First-principles data

Co2YGe2 (I4/mmm) (-3% biaxial strain in the (001) plane) was studied in r2SCAN, where its lattice parameter a equals 3.805 Å, its lattice parameter c equals 10.36 Å, its calculated density equals 7.792 g/cm^3, its average nearest-neighbour interatomic distance equals 2.430 Å, its shortest bond length from Ge to its first coordination sphere equals 2.288 Å and its first-shell Ge bond distance (max.) equals 2.639 Å. When unstrained Co2YGe2 (ThCr2Si2-type tetragonal, I4/mmm) is measured, a = 3.97, c = 10.06 Å (300 K, powder x-ray diffraction).

Within r2SCAN, Cd3Hg2Se5 (R3m) is found to have a lattice parameter a of 4.356 Å, a lattice parameter c of 53.19 Å, a calculated density of 6.461 g/cm^3 and an average nearest-neighbour interatomic distance of 2.661 Å.

Cu2SrO2 (I4_1/amd) was studied in r2SCAN, where its lattice parameter a equals 5.459 Å, its lattice parameter c equals 9.795 Å, its calculated density equals 5.614 g/cm^3, its average nearest-neighbour interatomic distance equals 1.956 Å, its shortest bond length from O to its first coordination sphere equals 1.833 Å and its first-shell O bond distance (max.) equals 1.833 Å. Experimentally, it has a = 5.48, c = 9.82 Å and a density of 5.54 g/cm³ (single crystal, X-ray density, X-ray diffraction).

InCuAg2 (Imm2) was studied in r2SCAN, where its lattice parameter a equals 4.031 Å, its unit cell dimension b equals 4.186 Å, its lattice parameter c equals 8.008 Å, its calculated density equals 9.686 g/cm^3 and its average nearest-neighbour interatomic distance equals 2.830 Å.

Within r2SCAN+D3(BJ), alpha-Bi2SeO5 is found to have a lattice parameter a of 11.36 Å, a unit cell dimension b of 16.27 Å, a lattice parameter c of 5.480 Å, a calculated density of 7.567 g/cm^3, an average nearest-neighbour interatomic distance of 1.928 Å and a shortest bond length from Bi to its first coordination sphere of 2.057 Å. In experiments on it, a = 11.425, b = 16.244, c = 5.487 Å (293 K, diffraction, on the paper's own axes).

Within rVV10, ordered Zr0.5Ti0.5Se2 (P2/m) is found to have a lattice parameter a of 6.101 Å, a unit cell dimension b of 3.707 Å, a lattice parameter c of 6.425 Å, a calculated density of 5.199 g/cm^3, an average nearest-neighbour interatomic distance of 2.627 Å and a cell angle beta (conventional cell) of 90.08 deg.

Within HSE06, calcium stannate (R-3) is found to have a lattice parameter a of 5.492 Å, a lattice parameter c of 15.33 Å, a calculated density of 5.145 g/cm^3, an average nearest-neighbour interatomic distance of 2.098 Å, a shortest bond length from Ca to its first coordination sphere of 2.290 Å and a first-shell Ca bond distance (max.) of 2.466 Å. As measured, it has a = 5.487, c = 15.287 Å (diffraction). As measured, CaSnO3 (perovskite type, Pnma) has a density of 5.572 g/cm³ (X-ray cell volume).

Within r2SCAN, MgK2GeTe4 (I-42m) is found to have a lattice parameter a of 8.660 Å, a lattice parameter c of 7.179 Å, a calculated density of 4.229 g/cm^3 and an average nearest-neighbour interatomic distance of 2.886 Å.